Computed values

Formula & Space group & Case & Functional & Remark & Result & experiment \\
\hline
AlScAs$_{2}$ & No. 123 & - & SevenNet-l3i5 (machine-learned potential) & - & lowest zone-centre optic mode frequency (negative when imaginary) 53.18 cm-1 & - \\
Pb4HgS4Se & Cm & - & PET-OMat-S (machine-learned potential) & without LO-TO splitting & maximum zone-center phonon frequency (no LO-TO splitting) 294 cm-1 & - \\
MoWSe$_{3}$Te & No. 156 & (0001) biaxial strain, ε$_{∥}$ = -3.6%, ε$_{⊥}$ = 0 & DFT (LDA) & - & direction-averaged hole mass m$_{h}$ (harmonic mean) 2.370 m_e & - \\
ZrSnSiO$_{6}$ & No. 3 & - & rigid-ion Morse (force field) & without LO-TO splitting & maximum zone-center phonon frequency (no LO-TO splitting) 1040 cm-1 & - \\
VSrGe$_{3}$O$_{9}$ & No. 188 & - & PBE+U & - & magnetization M 0.0 Bohr magnetons per atom & - \\
Mn2PtNi & Pmmm & - & DFT (LDA) & doubtful & DOS within ~0.2 eV of E$_{F}$ 1.335 states/eV per atom; average electron speed at the Fermi level 2.159 10⁵ m/s & - \\
MgAlCH & No. 123 & -1.5% axial strain in the [110] direction & RPBE & - & lowest zone-centre optic mode frequency (negative when imaginary) 186.7 cm-1 & - \\
GeTiSe$_{4}$ & No. 65 & - & DFT-PBE & - & formation energy -0.4 eV/atom & - \\
strontium oxide & No. 129 & - & rev-vdW-DF2 & doubtful: the cell is unstable against strain in DFT & second-order elastic constant C$_{11}$ -30.81 GPa; second-order elastic constant C$_{12}$ 253.3 GPa; second-order elastic constant C$_{13}$ -13.43 GPa; second-order elastic constant C$_{33}$ 73.50 GPa; second-order elastic constant C$_{44}$ 4.50 GPa; G$_{VRH}$ 32.67 GPa & SrO (Fm-3m): shear modulus 58.7 GPa \\
alpha-germanium selenide & - & -1.5% axial strain in the [001] direction & GW (G0W0@PBEsol) & - & theoretical minimum direct band gap 1.057 eV & unstrained GeSe (Pnma): smallest direct gap 1.15 eV (single crystal, room-temperature absorption) \\
gold & - & - & TPSS & - & DOS within ~0.2 eV of E$_{F}$ 0.283 states/eV per atom; average electron speed at the Fermi level 13.53 10⁵ m/s; G$_{VRH}$ 27.31 GPa; polycrystalline Young's modulus (Hill) 77.67 GPa; second-order elastic constant C$_{11}$ 185.2 GPa; second-order elastic constant C$_{12}$ 155.7 GPa & shear modulus 27.6 GPa (polycrystal, wire, torsional vibration), Young's modulus 78 GPa (isotropic), C11 186 GPa (fcc, single crystal, 298 K), C12 163.1 GPa (fcc, 298 K) \\
TaNa$_{2}$O$_{3}$ & No. 12 & - & optB86b-vdW & doubtful: it includes the strain energy of another functional's geometry & formation energy -2.4 eV/atom & - \\
Ir$_{3}$Si & No. 221 & with the lattice vectors of Ni$_{3}$Si & DFT-r2SCAN & without LO-TO splitting & maximum zone-center phonon frequency (no LO-TO splitting) 439 cm-1 & - \\
SiSn & No. 194 & - & revPBE & doubtful & total energy with respect to the Cm structure 60.13 meV/atom & - \\
Cd$_{2}$Ni$_{3}$Co$_{3}$N$_{2}$ & No. 47 & +3% axial strain in the [100] direction & DFT-PBEsol & - & volume per atom 11 Å3/atom & - \\
HfGeSiN$_{4}$ & No. 8 & - & DFT-PBEsol & - & electron band mass 0.23 m_e & - \\
niobium phosphide & No. 109 & -2% equibiaxial strain in (110) & PET-OMat-S (machine-learned potential) & - & volume per atom 16 Å3/atom & - \\
Ge$_{7}$Si$_{3}$ & No. 160 & -3% axial strain in the [11$\bar{2}$0] direction & DFT-PBEsol & - & volume per atom 21 Å3/atom & - \\
Co3NiSi4 & P21 & - & DFT-PBE & - & volume per atom 11 Å3/atom & - \\
Cu$_{5}$Mg$_{2}$ & No. 139 & - & PET-MAD-S 1.6 (machine-learned potential) & - & G$_{VRH}$ 34.24 GPa; polycrystalline Young's modulus (Hill) 90.78 GPa; second-order elastic constant C$_{11}$ 101.8 GPa; second-order elastic constant C$_{12}$ 87.68 GPa; second-order elastic constant C$_{13}$ 75.76 GPa; second-order elastic constant C$_{33}$ 100.4 GPa & - \\
In$_{3}$Sc$_{2}$B$_{3}$N$_{8}$ & No. 6 & - & MACE-MPA-0 (machine-learned potential) & without LO-TO splitting & maximum zone-center phonon frequency (no LO-TO splitting) 948 cm-1 & - \\
silver & - & - & WC & - & K$_{0}$ 117 GPa & bulk modulus 100 GPa (approximate value) \\
GeSi$_{5}$N$_{8}$ & No. 82 & - & DFT-PBE & without LO-TO splitting & maximum zone-center phonon frequency (no LO-TO splitting) 920 cm-1 & - \\
Fe$_{2}$LaSbO$_{6}$ & No. 155 & - & SevenNet-0 (machine-learned potential) & not the ground state & lowest zone-centre optic mode frequency (negative when imaginary) -153.7 cm-1 & - \\
GeSiO$_{4}$ & No. 82 & -2% axial strain in the [100] direction & DFT-PBE & - & electron band mass 0.56 m_e & - \\
NbPBr & No. 187 & +0.75% equibiaxial strain in (0001) & PBE+D3(BJ) & - & unit-cell edge length a 3.287 Å; unit cell dimension c 12.51 Å; crystal density 5.785 g/cm3; mean nearest-neighbour distance 2.582 Å; minimum distance from P to its nearest neighbors 2.509 Å; maximum first-shell P–neighbour separation r$_{max}$ 2.509 Å & - \\
Cd$_{4}$SeTe$_{3}$ & No. 160 & at 6 GPa & DFT-PBE & - & unit-cell edge length a 4.433 Å; unit cell dimension c 43.36 Å; crystal density 6.153 g/cm3; mean nearest-neighbour distance 2.692 Å; minimum distance from Te to its nearest neighbors 2.742 Å; maximum first-shell Te–neighbour separation r$_{max}$ 2.766 Å & - \\
In$_{2}$NP & No. 115 & - & PBEsol+D3 & - & volume per atom 20 Å3/atom & - \\
silver chromium disulfide & No. 160 & - & DFT-r2SCAN & without LO-TO splitting & maximum zone-center phonon frequency (no LO-TO splitting) 385 cm-1 & - \\
Mg3Cd4HgSe8 & Pm & -1% biaxial strain in the (010) plane & revPBE+D3 & - & electron band mass 0.12 m_e & - \\
Sn$_{3}$SiSe$_{8}$ & No. 12 & - & DFT-HSE06 & - & theoretical E$_{g}$ 0.0 eV & - \\
InAg$_{2}$Lu & No. 225 & - & RPBE & - & DOS within ~0.2 eV of E$_{F}$ 0.367 states/eV per atom; average electron speed at the Fermi level 7.697 10⁵ m/s & - \\